Compound & Space group & System & Method & Remark & Result & measured \\
\hline
Ba$_2$ZnSe$_3$ & Pnma & temperature: 300 & PBEsol & - & PBEsol phonon thermal conductivity in the c direction at room temperature from the Boltzmann transport equation 1.07 W m⁻¹ K⁻¹ & - \\
ScTiO & P4/nmm & (001) surface plane & r²SCAN & - & surface energy 1.15 J m⁻² & - \\
ZnSc2O4 & C2/m & - & r²SCANh & without LO-TO splitting & highest-frequency Γ mode without LO–TO splitting 726 cm-1 & - \\
Cu$_3$NbTe$_2$Se$_2$ & Cmm2 & - & r²SCAN & - & E$_{form}$ -0.49 eV atom⁻¹ & - \\
ordered MgTe$_{0.5}$Se$_{0.5}$ & R3m & - & r²SCAN+rVV10 & - & static k value 7.1 & - \\
ordered Ge$_{0.1875}$Si$_{0.8125}$ & P1 & - & r²SCAN & - & fraction of the positive contribution to thermal expansion canceled by modes with negative Grüneisen parameters at room temperature (r2SCAN) 14 %; α$_V$/3 at room temperature (r2SCAN, full QHA) 3.6 ×10⁻⁶ K⁻¹; absolute deviation of the average CLTE at room temperature from 21 × 10⁻⁶/K, calculated with r²SCAN 17.5 ×10⁻⁶ K⁻¹ & - \\
CuMgGaTe$_3$ & Cm & - & DD-r²SCANH with spin-orbit coupling & - & calculated band gap 1.13 eV & - \\
ilmenite-type NiTiO$_3$ & - & - & r²SCAN+U & - & net spin moment 0.00 μB per atom & saturation moment per atom = 0.446 μB (in a saturating field, 1.5 K, pulsed-field magnetisation) \\
Hg$_2$ZnS$_3$ & Cmc2$_1$ & gap: HSE06, wavelength: 589, thickness: 500 & r²SCAN with independent particles and HSE06's gap, at long wavelengths & - & static refractive index in the independent-particle approximation 2.607; IPA birefringence Δn(0) in the static limit 0.017 & - \\
chalcopyrite CuGaSe2 & I-42d & - & r²SCAN & - & D$_{calc}$ 5.54 g cm⁻³; energy relative to the most stable decomposition products -42 meV/atom; atomization energy per atom 3.52 eV atom⁻¹ & density = 5.56 g/cm³ (chalcopyrite), cohesive energy = 3.456 eV per atom (mass spectrometry) \\
TlLaTe4 & P4/nbm & - & perturbation theory (r²SCAN) & - & high-frequency dielectric constant ε$_∞$ used in the AMSET calculation 11.2 & - \\
Hf$_4$NiIr & I422 & - & r²SCAN & - & E$_{form}$ -0.53 eV atom⁻¹ & - \\
Ga3AlN4 & Pmn21 & - & G0W0 from r²SCAN (with r²SCAN's spin-orbit coupling added) & - & calculated minimum direct band gap (G0W0+SOC) 4.19 eV; calculated offset of the smallest direct gap above the band gap in G0W0 with SOC 0.00 eV & - \\
Cd$_3$BeS$_4$ & Pmn2$_1$ & - & HSE06 & - & atomic volume 22.1 Å³ per atom & - \\
rock salt DySb & - & - & r²SCAN & 4f moments left out & net spin moment 0.00 μB per atom & saturation moment per atom = 5 μB (tetragonally distorted rocksalt, field-induced ferromagnetic, single crystal, 1.8 K, magnetisation) \\
rhombohedral Bi$_2$Te$_3$ & - & temperature: 300 & r²SCAN+D4 & - & lattice thermal conductivity along the most conductive direction at room temperature (BTE, r2SCAN) 2.20 W m⁻¹ K⁻¹; Tr(κ$_L$)/3 of the isotopically pure material at room temperature (BTE, r2SCAN functional) 1.71 W m⁻¹ K⁻¹; four-phonon (4ph) share of scattering among the phonons responsible for heat transport at room temperature from the Peierls–Boltzmann equation in r2SCAN 9.0 %; phonon MFP at 50% of cumulative κ$_L$ at room temperature from the Boltzmann transport equation with r2SCAN 29.9 nm; lattice thermal conductivity κ$_a$ at room temperature from r2SCAN BTE calculations 2.20 W m⁻¹ K⁻¹; lattice thermal conductivity along the b axis at room temperature (BTE, r2SCAN) 2.20 W m⁻¹ K⁻¹ & thermal conductivity = 0.015 W/(cm K) (in the basal plane, 298 K) \\